| formula | space group | measured | functional | result |
|---|---|---|---|---|
| In2VCl2F2 | C2/m | - | r2SCAN+U+rVV10 | E_hull 47 meV atom⁻¹; mass density 4.36 g cm⁻³ |
| Sr2MgAu3In4 | P-4m2 | - | r²SCAN | resistivity–mean free path product along the worst axis 18.3 ×10⁻¹⁶ Ω m² |
| Re6P13 | R-3 | - | r²SCAN | P–P nearest-neighbor distance 2.16 angstrom; Re–P nearest-neighbor distance 2.28 angstrom |
| Lu4Zn5Ge6 | Cmc21 | - | r²SCAN | ⟨V_Bader⟩(Lu) 15.4 Å3; ⟨V_Bader⟩(Zn) 15.4 Å3; ⟨V_Bader⟩(Ge) 24.4 Å3 |
| ScPd4Sn | C2/m | - | r²SCAN | density of states at the Fermi level 0.48 per eV per atom |
| CdIn2I2Cl2 | C2/m | - | r2SCAN+rVV10 | average volume per atom 32.7 Å3/atom |
| Ni3IrSb8 | P2/m | - | r²SCAN | average interband dielectric loss factor ε″ over the 800–2500 nm band 27 |
| C14H11CsO4 | C2/c | - | r2SCAN+rVV10 | hole effective mass mh* at 10° from [001] 4.5 m₀; mh* along b 4.6 m₀; mh at 10° to the (100) plane normal 18 m₀ |
| Sr2IrSi | R3m | - | r2SCAN+rVV10 | Sr 4d partial density of states at the Fermi level per eV per Sr atom 0.63; Ir 5d partial density of states at the Fermi level per eV per Ir atom 0.63; Si 3p partial density of states at the Fermi level per eV per Si atom 0.74 |
| Nb12Ga3Ge | Pmmm | - | r²SCAN | R at λ = 450 nm 53 %; R at λ = 550 nm 58 %; R at λ = 633 nm 59 %; R at λ = 650 nm 58 % |
| Cs6OCl4 | R-3c | - | r2SCAN+rVV10 | theoretical direct band gap 2.49 eV |
| Ba2ScGeO6 | Fm-3m | - | r²SCAN | real part of the dielectric function at 633 nm 2.2; ε2 at 633 nm 0.78 |
| CaPd3O4 | Pm-3n | - | r²SCAN | ⟨V_Bader⟩(Ca) 11.0 Å3; ⟨V_Bader⟩(Pd) 14.5 Å3; ⟨V_Bader⟩(O) 10.3 Å3 |
| RbCrSn2Cl8 | P-1 | - | r2SCAN+U+rVV10 | E_hull 23 meV atom⁻¹; mass density 3.28 g cm⁻³; DFT+SOC formation energy -1.421 eV atom⁻¹ |
| PdCuAu5 | Cmmm | - | r²SCAN | Bader partial charge averaged over Pd sites 0.07 e; Bader partial charge averaged over Cu sites 0.44 e; Bader partial charge averaged over Au sites -0.10 e |
| CeNi12B6 | Cmc21 | volume = 10.35 Å³/atom (diffraction) | r²SCAN | average volume per atom 10.1 Å3/atom |